Ge3PbC4 (P3m1)
functional: GFN1-xTB (tight binding)
remark: doubtful: it relaxed to a cell whose proportions differ from the given one's by over 8%
V/N: 18 A^3/atom

hexagonal ordered In0.5Al0.5N (#187)
functional: DFT (PBE)
V/N: 13 A^3/atom

orthorhombic RbKS3 (#36), [001] axis strained uniaxially by +1.5%
functional: DFT (PBEsol)
V/N: 28 A^3/atom

Na3Li2F5 (R-3m)
functional: SevenNet-l3i5 (machine-learned potential)
V/N: 11 A^3/atom

rhombohedral ordered In1.5Ga0.5O3 (#146), (0001) in-plane biaxial strain of -0.8%
functional: DFT (PBE)
V/N: 12 A^3/atom

fluorite-type CoSi2 (Fm-3m), -3% uniaxial strain along [110]
functional: MACE-MPA-0 (machine-learned potential)
V/N: 13 A^3/atom
expt.: unstrained CoSi2 (Fm-3m): volume 12.87 Å³/atom (diffraction)

tetragonal ordered SrZr0.5Ti0.5O3 (#99)
functional: DFT-LDA
V/N: 13 A^3/atom

trigonal ordered In0.75Ga0.25Se (#156)
functional: PBE+D3(BJ)
V/N: 28 A^3/atom

tetragonal SnZnO2 (#99), at a pressure of 1 GPa
functional: r2SCAN+D3(BJ)
V/N: 16 A^3/atom

monoclinic ordered Sn0.5Ge0.5S (#9)
functional: vdW-DF-C09
V/N: 22 A^3/atom

orthorhombic ordered Mg0.25Cd0.25Zn0.5S (#38), (010) in-plane biaxial strain of +1.2%
functional: r2SCAN meta-GGA
V/N: 22 A^3/atom

BaInP (I41md)
functional: DFT-LDA
V/N: 28 A^3/atom

monoclinic ZrTaSi2 (#11)
functional: DFT (PBE)
V/N: 16 A^3/atom

trigonal B3AlN2P2 (#156)
functional: DFT (PBEsol)
V/N: 10 A^3/atom

NbTi3O8 (C2/m)
functional: GFN1-xTB (tight binding)
V/N: 9 A^3/atom

tetragonal SiGe5 (#119), at a pressure of 3 GPa
functional: Tersoff (force field)
V/N: 21 A^3/atom